Calculated properties

Within r²SCAN, KTe (space group Pbam) (-2.4% biaxial strain in the (001) plane) is found to have a calculated min. direct gap of 1.286 eV.
Within r²SCAN, Pb4SSe2Te (space group R3m) (+3% biaxial strain in the (11-20) plane, other dimensions held) is found to have a calculated electronic band gap of 0.95 eV.
Within PET-OMat-S (machine-learned potential), fluorite-type barium difluoride (+1.6% biaxial strain in the (110) plane) (remark: without LO-TO splitting) is found to have a highest optical phonon frequency at Γ of 233 1/cm. Measurements on unstrained BaF2 (fluorite, Fm-3m) find a highest zone-centre phonon of 240.9 cm⁻¹ (single crystal, 300 K, Raman spectroscopy).
Cs2WO2S2 (space group C2/c) (-2.25% biaxial strain in the (001) plane) was studied in r2SCAN+rVV10+SOC, where its volume equals 26.8 Å3/atom.
ScTaB2 (space group Amm2) was studied in optB88-vdW, where its density of states within about 0.2 eV of the Fermi energy equals 0.460 states/eV per atom and its average Fermi velocity equals 4.085 10⁵ m/s.
Within PBEsol, Mn2OsSi (space group F-43m) (remark: not the ground state) is found to have a net magnetic moment μ of 0.51 μB/atom.
InGaP2O8 (space group C2) was studied in BEEF-vdW, where its volume equals 15.4 Å3/atom.
Within CAM-B3LYP, ordered Ba0.5Ca0.5F (space group R-3m) (-0.8% uniaxial strain along [11-20]) is found to have a volume of 26.3 Å3/atom.
ordered SnS0.5Te0.5 (space group Cm) was studied in PBE0, where its volume equals 29.3 Å3/atom.
HfSeH2 (space group R3m) was studied in HSE06, where its volume equals 11.9 Å3/atom.
Within r²SCAN, MgAg2SnTe4 (space group P-42m) is found to have a heat of formation of -0.37 eV atom⁻¹.
PtPdZn (space group I4mm) was studied in r2SCAN-L, where its volume equals 14.7 Å3/atom.
Within MS-B86bl, Ti3MoSi2 (space group Fmm2) (+2% uniaxial strain along [010]) is found to have a volume of 15.3 Å3/atom.
Cs2AsF5 (space group I4mm) was studied in LDA, where its static dielectric constant ε0 equals 6.2.
Ga2Al3As5 (space group R3m) was studied in PET-OMat-S+D3(BJ) (machine-learned potential), where its volume equals 22.8 Å3/atom.
Within r²SCAN, GaAlTeSSe (space group P1) is found to have an electron effective mass of 0.34 m_e.
hafnium(IV) selenide (space group R-3m) (+1.5% biaxial strain in the (0001) plane) was studied in r2SCAN+D3(BJ) (remark: doubtful: two programs disagree under rev-vdW-DF2), where its calculated electronic band gap equals 0.86 eV. Experimentally, unstrained HfSe2 (CdI2 type, P-3m1) has a band gap of 1.13 eV (indirect, optical absorption).
CaCdV2O7 (space group C2) was studied in r²SCAN (remark: doubtful), where its directional harmonic mean hole mass ⟨1/mh*⟩⁻¹ equals 3.289 m_e.
Within PBEsol, ordered Cd0.375Zn0.625S (space group P3m1) (remark: without LO-TO splitting) is found to have a highest optical phonon frequency at Γ of 341 1/cm.
YCoGe (space group P4/nmm) was studied in HSE06, where its calculated electronic band gap equals 0.00 eV. As measured, YCoGe (Pnma) has a band gap of 0 eV (a metal, no gap).
Within PET-OMat-S (machine-learned potential), Ba2AlNbO6 (space group Fm-3m) is found to have a κl,avg (300 K) of 7.008 W/(m K) and an orientation-averaged phonon thermal conductivity at 300 K for isotopically pure material of 7.033 W/(m K).
Ta2W2CN3 (space group P3m1) was studied in LDA, where its density of states within about 0.2 eV of the Fermi energy equals 0.258 states/eV per atom.
Within PBEsol, Al3B2As5 (space group Imm2) is found to have a volume of 18.8 Å3/atom.
D1a MoNi4 was studied in r²SCAN, where its length of lattice vector a equals 5.671 angstrom, its c-axis length equals 3.521 angstrom, its density ρ equals 9.698 g cm⁻³, its mean distance to the closest neighbouring atom equals 2.507 angstrom, its d_min(Mo–first shell) equals 2.517 angstrom and its maximum distance from Mo to its first-shell neighbors equals 2.537 angstrom. As measured, it has a = 5.731, c = 3.571 Å (ordered tetragonal).